GGA-PBEsol gives SrCa3As2H2 (Fmmm, no. 69) a density of 3.331 g/cm³, a mean distance to the nearest neighbour of 2.539 Å, a lattice constant a of 7.794 Å, a lattice constant b of 9.497 Å, a lattice constant c of 9.690 Å and a mean distance from Sr to its 2 nearest neighbours of 2.462 Å. DFT-LDA predicts that the (11-20) surface of Zn2SSe (R3m) (7.8 Å film) has a theoretical band gap of 2.12 eV. GGA-PBEsol predicts that VCrTe3 (R-3) has a magnetic moment of 1.01 μB/atom. MACE-MPA-0 (machine-learned potential) predicts that Pb3ZrHfSnO9 (Cm) has a formation energy of -2.29 eV/atom. MACE-MPA-0 (machine-learned potential) predicts that the neutral O vacancy (VO) in Si2N2O (Cmc21, no. 36) (30-atom cell, μi = μi(pure element)) has a formation energy of 6.12 eV. GGA-PBEsol predicts that the (100) surface plane of NbWMo (Fmm2, no. 42) (6.3 Å thick film) has a mean distance to the nearest neighbour of 2.583 Å, a distance between the film's outermost nuclei of 4.843 Å and a shortest distance between two atoms of 2.544 Å. GGA-PBEsol predicts that the (110) surface plane of Ru2FeSi (Fm-3m, no. 225) (8.3 Å thick film) has a magnetic moment of 0.83 μB/atom. PBE0 predicts that a neutral Si-on-Ge antisite (SiGe) (site 8 of 11) in Ge11Si (P3m1, no. 156) (48 atoms/cell) has a theoretical widest gap near the Fermi level of 0.916 eV and a theoretical gap between filled and empty levels of 0.916 eV. GGA-PBEsol predicts that a neutral O interstitial in GaAl2N3 (Cm) (36-atom cell) has a theoretical widest gap near the Fermi level of 3.140 eV and a theoretical gap between filled and empty levels of 3.140 eV. Measurements on GaAl2N3 (alloy, P63mc) find a band gap of 4.87 eV (film, optical transmittance and reflectance). LDA+U predicts that a sheet of H2CuSO5 (P-1) (1 layer) has an electron effective mass of 3.49 m_e. GGA-PBE gives Mg2Cd2ZnHg3Te8 (Cm, no. 8) a hole mass (harmonic mean over directions) of 0.119 m_e and an energy of mixing from MgCdHg2Te4 and MgCdZn2Te4 in the Pmm2 structure of 1.605 meV/atom. PET-OMAD-S (machine-learned potential) predicts that Te substituting for P in MoP (P3m1) (1 in 18) has a substitution energy of 3.25 eV. revPBE predicts that GaInO3 (R-3, no. 148) has a theoretical band gap of 1.89 eV. As measured, GaInO3 (β-Ga2O3 type, C2/m) has a band gap of 3.3 eV (approximate). PET-OMat-S+D3(BJ) (machine-learned potential) predicts that BiSbSe3 (R3m, no. 160) has a shear modulus (Hill average) of 19.35 GPa, a Young's modulus (Hill average) of 49.83 GPa, an elastic constant C11 of 76.82 GPa, an elastic constant C12 of 24.76 GPa, an elastic constant C13 of 26.49 GPa and an elastic constant C33 of 49.67 GPa. GGA-PBE gives Mn at the Ta position (MnTa) in C14 Laves phase TaFe2 (site fraction 1/12) a lattice constant a of 4.785 Å, a lattice constant c of 7.818 Å, a mean distance from the doped site to its 16 nearest neighbours of 2.816 Å and a change in volume per atom of -0.381 %. SevenNet-l3i5 (machine-learned potential) gives the neutral Ti vacancy (VTi) in Ti2AlN (P63/mmc, no. 194) (32-atom cell, μi = μi(pure element)) a formation energy of 2.92 eV. HSE06@PBE predicts that the neutral O vacancy (VO) (site 4 of 6) in La3YO6 (P3m1, no. 156) (30 atoms/cell) has a theoretical widest gap near the Fermi level of 3.781 eV and a theoretical gap between filled and empty levels of 1.371 eV. GGA-PBE predicts that the neutral In vacancy (VIn) in In4PN3 (P-43m, no. 215) (32 atoms/cell) has a mean outward shift of the defect site's first shell of neighbours of 0.145 Å and a largest shift of a host atom of 0.663 Å. PBE+D2 predicts that the (010) surface of NaLiAl2O4 (C2/m) (7.1 Å film) has an ionization potential of 5.25 eV. PBE+D3(BJ) predicts that a freestanding sheet of Sn4Se3S5 (Cm, no. 8) (2-layer slab) (remark: doubtful) has an ionization potential of 6.28 eV. HSE06@PBE predicts that a freestanding sheet of CdI2-type HfS2 (3-layer slab) has an electron affinity of 4.84 eV. GGA-PBEsol gives Hf at the Nb position (HfNb) in Li2NbBiO6 (R3, no. 146) (site fraction 1/4) a net spin moment of the cell of 0.994 μB and a largest spin moment on one atom of 0.099 μB. GGA-PBE predicts that the (001) surface plane of Fe (Fm-3m, no. 225) (8.5 Å thick film) (remark: doubtful) has a surface energy of 3.43 J/m2. In the lab, Fe (phase not stated) shows a mean surface energy of 1.95 J/m² (crystal-vapor). GGA-PBEsol predicts that a sheet of Hf2ZrSe4S2 has an ionization potential of 5.73 eV.